First-principles data

Mn4Al3Zn (I4/mmm) by HSE (remark: doubtful) → E_f -0.11 eV per atom
InSb3STe5 (Cm) by PET-OMAD-S+D3(BJ) (machine-learned potential) → E_f -0.19 eV per atom
ordered WSe1.5Te0.5 (P-6m2), neutral point defect Te_Se (site 1 of 3), 36-atom cell by r2SCAN+rVV10 → mean outward relaxation of the nearest neighbours around the defect 0.075 angstrom, displacement d_max of the most displaced host atom 0.089 angstrom
Sr2Rh5Ge4 (Fmmm), point defect Sn_Ge, 1 in 12 by r²SCAN → density of states N(E) averaged over approximately E_F ± 0.4 eV 0.364 states/eV per atom
Co (Fm-3m), (111) slab, 6.0 Å film by PBEsol+SOC → work function φ 5.17 eV [measured: Co (fcc, Fm-3m): work function = 5 eV]
D019 MoIr3 by optB88-vdW → calculated band gap E_g 0.00 eV
SrAuAg (Pnma) by HISS (remark: doubtful) → density of states N(E) averaged over approximately E_F ± 0.4 eV 0.317 states/eV per atom
CsAgTeS3 (P21/c), (001) slab, 4.1 Å film by GGA-PBEsol → ionization potential 4.34 eV
KAl2NbO6 (C2/c) by LDA (remark: doubtful: it includes the strain energy of another functional's geometry) → E_f -2.97 eV per atom
ThPd2Ge2 (I4/mmm) by r²SCAN → unit-cell parameter a 4.318 angstrom, c lattice constant 10.16 angstrom, ρ_calc 10.35 g/cm^3, mean nearest-neighbor separation 2.653 angstrom, separation of the closest pair of atoms 2.461 angstrom
TaTiNb5V5 (P2/m) by PET-OMAD-S (machine-learned potential) → E_f 0.08 eV per atom
Ba2SbSnP (P21/m), (100) slab, 22.1 Å film by TM → ionization potential 2.81 eV
cubic BaSnO3 (Pm-3m) by r²SCAN → bulk modulus K 158 GPa [measured: bulk modulus = 176 GPa (cubic perovskite, powder, 300 K, high-pressure synchrotron x-ray diffraction)]
LuB2C (Pbam), point defect N_C, 1 in 8 by GGA-PBEsol → substitution energy -0.86 eV
HfAuCuIn (F-43m), (110) surface, 4.6 Å film by r2SCAN+SOC → work function φ 4.23 eV
UOS (P4/nmm) by AM05+U (remark: doubtful) → density of states N(E) averaged over approximately E_F ± 0.4 eV 0.037 states/eV per atom, spin polarization P close to the Fermi level 51.37 %